Simulation summary

formula, symmetry, system, theory, remark, result, experimental value
orthorhombic ordered PbHf0.5Ti0.5O3, Pmm2, -, LAK, doubtful: it includes the strain energy of another functional's geometry, formation energy -2.81 eV per atom, -
tetragonal PbF2 (lead fluoride), P41212, -, r²SCAN, doubtful, hole mass (harmonic mean over directions) 3.312 m_e, -
breithauptite (nickel antimonide), P63/mmc, starting from the P63/mmc structure, LDA, -, volume 16.3 Å³ per atom, volume 17.28 Å³/atom (diffraction)
NbWTi2O8, Pm, +2.4% biaxial strain in the (100) plane, PBEsol, -, lattice constant a 4.610 Å; lattice constant b 2.961 Å; lattice constant c 9.728 Å; density 6.260 g/cm³; mean distance to the nearest neighbour 1.965 Å; shortest distance from O to its first shell of neighbours 1.917 Å, -
tetragonal Ag2TiMoO6, P4/mmm, -, PBE, -, shear modulus (Hill average) 76.04 GPa; Young's modulus (Hill average) 199.6 GPa; elastic constant C11 352.4 GPa; elastic constant C12 101.6 GPa; elastic constant C13 101.2 GPa; elastic constant C33 291.3 GPa, -
rutile-type silica, -, -, r²SCAN, -, shear modulus (Hill average) 225.5 GPa; Young's modulus (Hill average) 544.2 GPa; elastic constant C11 449.9 GPa; elastic constant C12 201.2 GPa; elastic constant C13 195.8 GPa, "shear modulus 228 GPa (Brillouin scattering), Young's modulus 536.16 GPa (stishovite, 298 K, isotropic aggregate average from single-crystal elastic constants), C11 453 GPa (stishovite (rutile structure), 298 K), C12 211 GPa (stishovite (rutile structure), 298 K), C13 203 GPa (stishovite (rutile structure), 298 K)"
orthorhombic BiInS2Te, Imm2, at 4 gigapascals, PET-OMAD-S (machine-learned potential), -, volume 25.2 Å³ per atom, -
HfWO5, Pmn21, -, PET-OMat-S (machine-learned potential), -, lowest optical phonon at the zone centre (negative if imaginary) -58.84 cm⁻¹, -